SnGe2O6 (C2/c), +1% biaxial strain in the (001) plane
functional: r²SCAN
theoretical direct band gap: 3.052 eV

Cs2TlInF6 (Fm-3m), on the lattice of Cs2TlFeF6
functional: GGA-PBE
theoretical direct band gap: 4.281 eV

Tl₂TeCl₆ (Fm-3m, No. 225), uniaxial strain ∥ [001]: -1%
functional: PBE0@PBE
theoretical direct band gap: 3.997 eV

diamond cubic Si (Fd-3m)
functional: GW (G0W0@PBE)
theoretical direct band gap: 3.206 eV
measured: smallest direct gap 3.5 eV (298 K, at zone centre)

orthorhombic magnesium silicon nitride, uniaxial strain ∥ [100]: +2%
functional: GGA-PBE
theoretical direct band gap: 4.299 eV
measured: MgSiN2 (Pna21): smallest direct gap 6.35 eV (film, optical transmittance)

Al₂AsSb (R3m, No. 160)
functional: PBE+D3
theoretical direct band gap: 0.365 eV

Y₃TaO₇ (C222₁, No. 20), uniaxial strain ∥ [010]: +2%
functional: GGA-PBEsol
theoretical direct band gap: 3.693 eV

potassium fluoride (Fm-3m, No. 225)
functional: HSE03
theoretical direct band gap: 7.681 eV
measured: band gap 11.0 eV (rock-salt, approximate)